Calculated properties

Calculations on beta-thorium diarsenide with PET-OMat-S (machine-learned potential) yield a mean atomic volume of 24 A^3/atom. Experimentally, it has a volume of 23.86 Å³/atom (diffraction). Calculations on Fe2Co2PtNi7 (Pmm2) (ε_biax = +4.5% in the (001) plane) with EAM (force field) yield a mean atomic volume of 11 A^3/atom. With PET-MAD-S 1.6 (machine-learned potential), we obtain for TaWMo4P6 (Pmm2) a mean atomic volume of 15 A^3/atom. With PBE, we obtain for Ag3Cd (Pnnm) a mean atomic volume of 19 A^3/atom. With PET-MAD-S 1.6+D3(BJ) (machine-learned potential), we obtain for HfSi5N8 (Pm) (ε_biax = +3.6% in the (001) plane) a mean atomic volume of 12 A^3/atom. With EAM (force field), we obtain for Fe3Pt4Ni5 (Pmmm) (uniaxially strained by +2.4% along [001]) a mean atomic volume of 12 A^3/atom. Calculations on Sn5SbAs6 (Cm) with PBE yield a mean atomic volume of 26 A^3/atom. With LDA, we obtain for silicon(IV) oxide (I-4) (remark: doubtful) a mean atomic volume of 14 A^3/atom. Experiment gives SiO2 (P3121) a volume of 12.56 Å³/atom (diffraction).